DFT results

Experimentally, unstrained Bi2Te3 (R-3m) has a volume of 33.95 Å³/atom (diffraction). r2SCAN+D3(BJ) gives rhombohedral Bi2Te3 (R-3m) (-1.2% uniaxial strain along [1-100]) an average volume per atom of 34.8 Å³ per atom.